First-principles data

1. chalcopyrite ZnSiAs<sub>2</sub>, -3.6% isotropic strain within the (110) plane: GW (G0W0@HSE06) calculated min. direct gap 1.359 eV; vs observed: unstrained ZnSiAs2 (I-42d): smallest direct gap = 2.12 eV (300 K, reflectance spectra)
2. tetragonal AgGaSe<sub>2</sub> [P4<sub>2</sub>/m]: r2SCAN0 calculated min. direct gap 4.435 eV; vs observed: AgGaSe2 (I-42d): band gap = 1.83 eV
3. Ga2STe2 [Imm2], +0.75% biaxial strain in the (100) plane: TASK calculated min. direct gap 2.604 eV
4. trigonal In<sub>2</sub>Al<sub>4</sub>P<sub>5</sub>Sb [P3m1]: SCAN calculated min. direct gap 0.961 eV